{"formula": "Cu2ZnSnS4", "sg": "Fmm2, #42", "xc": "r2SCAN", "volume per atom [Å³ per atom]": 20, "experiment": "Cu2ZnSnS4 (I-4): volume 20.02 Å³/atom (293 K, diffraction)"}
{"formula": "Pb2HgO2Cl2", "sg": "C2/m, #12", "case": "(010) biaxial strain, ε∥ = +2.4%, ε⊥ = 0", "xc": "LDA", "elastic strain energy [meV/atom]": 6.822, "mean in-plane stress (negative in compression) [GPa]": 2.006}
{"formula": "La2Rh3Al", "sg": "R-3m, #166", "xc": "PBEsol", "wavenumber of the lowest-lying optical phonon at the Brillouin zone centre (negative if imaginary) [cm^-1]": 84.94}
{"formula": "PbHg3SeTe3", "sg": "Pmm2, #25", "xc": "PBEsol", "remark": "doubtful", "orientationally averaged electronic relative permittivity εr,∞": 13.17, "isotropically averaged refractive index n(λ → ∞)": 3.629}
{"formula": "Ti3Pt4", "sg": "I4/mmm, #139", "xc": "PBEsol", "E_f [eV/atom]": -0.8}
{"formula": "ZrPd2Si3", "sg": "I4/mmm", "xc": "vdW-DF-cx", "DOS within ~0.4 eV of EF [states/eV per atom]": 0.352}
{"formula": "Ti3V2C3N2", "sg": "I4/mmm, #139", "xc": "r2SCAN", "E_f [eV/atom]": -1.2}
{"formula": "Cd3SnPbSe5", "sg": "R3m", "xc": "PET-OMat-S (machine-learned potential)", "volume per atom [Å³ per atom]": 26}
{"formula": "Pt5Co2Sn", "sg": "I4/mmm, #139", "xc": "PBEsol", "elastic stiffness c13 [GPa]": 192.1, "elastic stiffness c33 [GPa]": 288.7, "elastic stiffness c44 [GPa]": 71.88, "maximum site-projected spin moment [μ_B]": 1.878, "Voigt-Reuss-Hill Poisson ratio ν_VRH": 0.356, "longitudinal sound speed in the polycrystalline material [km/s]": 4.402}
{"formula": "EuCo4Sb3", "sg": "P4/mmm", "xc": "HSE06", "remark": "doubtful: it includes the strain energy of another functional's geometry", "E_f [eV/atom]": 0.0}
{"formula": "K2Li2MoO4", "sg": "C2/m, #12", "xc": "PBEsol", "volume per atom [Å³ per atom]": 13}
{"formula": "Y2Cu3RhB4C2", "sg": "C222, #21", "xc": "MACE-MPA-0 (machine-learned potential)", "wavenumber of the lowest-lying optical phonon at the Brillouin zone centre (negative if imaginary) [cm^-1]": 90.35}
{"formula": "Pt5CuP", "sg": "P4/mmm, #123", "case": "biaxial ε∥ = +1.5%, (001) plane", "xc": "r2SCAN", "lattice constant a [angstrom]": 3.930, "c-axis length [angstrom]": 6.823, "crystal density [g/cm^3]": 16.86, "mean nearest-neighbor separation [angstrom]": 2.534, "minimum first-shell coordination distance d_min of Cu [angstrom]": 2.779, "largest Cu–ligand distance in the first coordination shell [angstrom]": 2.784}
{"formula": "GeSi13", "sg": "Cm", "case": "-1.6% uniaxial strain along [010]", "xc": "PET-OMAD-S (machine-learned potential)", "volume per atom [Å³ per atom]": 20}
{"formula": "La3YAu4Ge4", "sg": "C2/m", "xc": "BLYP", "DOS within ~0.4 eV of EF [states/eV per atom]": 0.476}
{"formula": "Li2GeF6", "sg": "R3", "xc": "PBEsol+D3", "me* [m0]": 0.91}
{"formula": "VRuFe2", "sg": "P4/mmm, #123", "xc": "PBEsol", "atomic orbital magnetic moment (most magnetic element) [μ_B]": 0.039}
{"formula": "BaSrSi4", "sg": "P2/m, #10", "xc": "r2SCAN", "E_f [eV/atom]": -0.4}
{"formula": "RaHg2P2", "sg": "P-3m1, #164", "xc": "PBEsol", "volume per atom [Å³ per atom]": 26}
{"formula": "Ni4Sn3Sb", "sg": "Cm", "xc": "WC", "computed VBM–CBM gap [eV]": 0.0}
{"formula": "BeHg3S4", "sg": "P-43m, #215", "case": "pressurized to 0.5 GPa", "xc": "LDA", "directional harmonic mean hole mass ⟨1/mh*⟩⁻¹ [m0]": 0.824}
{"formula": "FeIr3Ni2", "sg": "Cmmm, #65", "xc": "LDA", "DOS within ~0.2 eV of EF [states/eV per atom]": 1.218, "spin polarisation in the vicinity of the Fermi level [%]": 0.84, "maximum site-projected spin moment [μ_B]": 2.312}
{"formula": "C20H17ClN2O4", "sg": "P1, #1", "case": "pressurized to 1.5 GPa", "xc": "rVV10", "remark": "doubtful", "directional harmonic mean hole mass ⟨1/mh*⟩⁻¹ [m0]": 2.823}
{"formula": "wurtzstannite Cu2ZnGeS4", "xc": "PBEsol", "computed Eg^dir [eV]": 0.529, "experiment": "smallest direct gap 2.38 eV (300 K, electrolyte electroreflectance)"}